Calculated properties

DFT-LDA gives Sc2In2Ga3N7 [R3m] a calculated Eg^dir of 0.780 eV.
HSE predicts that scheelite-type LuVO4 [I41/a] ((110) in-plane biaxial strain of -0.5%) has a calculated Eg^dir of 4.146 eV. In the lab, unstrained LuVO4 (I41/amd) shows a band gap of 3.8 eV (single crystal).
HSE predicts that Ga2S2Te [I41md] (+1.5% biaxial strain in the (110) plane, other dimensions held) has a calculated Eg^dir of 3.063 eV.
HSE gives Cs2RbTlCl4 [I4/mmm] (+2% uniaxial strain along [001], other dimensions held) a calculated Eg^dir of 4.991 eV, an E(ε) − E(0) of 1.431 meV atom⁻¹ and a uniaxial stress (tension positive) of 0.543 GPa.
HSE gives MgLa2SiO6 [C2/m] (on the lattice of MgLa2TiO6) a calculated Eg^dir of 5.404 eV.
r²SCAN gives NbPtAl [F-43m] a calculated Eg^dir of 0.349 eV.
HSE gives GaIn6P2As5 [R3m] a calculated Eg^dir of 0.545 eV.
HSE gives wurtzite ZnO (+4.5% [0001]/[1-100] shear strain) a calculated Eg^dir of 2.463 eV. In experiments on unstrained ZnO (P63mc), the band gap is 3.37 eV (powder, 10 K, photoluminescence).
HSE gives ordered Cs0.5Rb0.5LiZnO2 [C222] a calculated Eg^dir of 4.101 eV.
r2SCAN+SOC gives Rb3BiSe4 [I-43m] a calculated Eg^dir of 1.110 eV.
HSE predicts that CdHg5S2Se4 [P1] (+1% biaxial strain in the (001) plane, other dimensions held) has a calculated Eg^dir of 0.213 eV.
r2SCAN0+SOC predicts that Be4Se3O [P-43m] (lattice fixed to that of Be4S3O) has a calculated Eg^dir of 3.300 eV.